First-principles data

crystal; symmetry; case; theory; remark; maximum zone-center phonon frequency (no LO-TO splitting) [cm-1]; observed
CaReF6; R-3; -; HSEsol; without LO-TO splitting; 683; -
beta-CoGa; -; at 6 gigapascals; LDA; without LO-TO splitting; 264; -
YHBrI; P63mc; -; LDA; without LO-TO splitting; 1077; -
HgHfF6; R-3; -; SevenNet-0+D3(BJ) (machine-learned potential); "doubtful: it relaxed to a cell whose proportions differ from the given one's by over 8%; without LO-TO splitting"; 618; -
LuAlO3; P21/m; -; PBEsol; without LO-TO splitting; 782; -
PbSnSeS; Pmm2; ε_biax = +3% in the (100) plane; PBEsol; without LO-TO splitting; 200; -
Ga3SbNAs3; Pmm2; -; r2SCAN; without LO-TO splitting; 415; -
BiSb3; R-3m; -; SevenNet-l3i5 (machine-learned potential); without LO-TO splitting; 144; -
AgGaC4P2N2; Cmm2; -; r2SCAN; without LO-TO splitting; 2285; -
Cd2Hg4STe5; P3m1; +1.5% uniaxial strain along [1-100]; PBEsol; without LO-TO splitting; 260; -
SiGe; Imm2; ε_biax = -0.8% in the (001) plane; PBEsol; without LO-TO splitting; 467; Si0.5Ge0.5 (diamond-type random alloy, Fd-3m): highest zone-centre phonon = 490 cm⁻¹ (film, 300 K, Raman scattering)
V3N; P6322; with the lattice vectors of Fe3N; r2SCAN; without LO-TO splitting; 784; -
GaAl6P7; R3m; -; PET-OMat-S (machine-learned potential); without LO-TO splitting; 469; -
HfV2Al4; I4/mmm; -; PET-OMAD-S (machine-learned potential); without LO-TO splitting; 402; -
In6P5N; C222; -; r2SCAN; without LO-TO splitting; 459; -
GaAlS2; P-6m2; -; rVV10; without LO-TO splitting; 477; -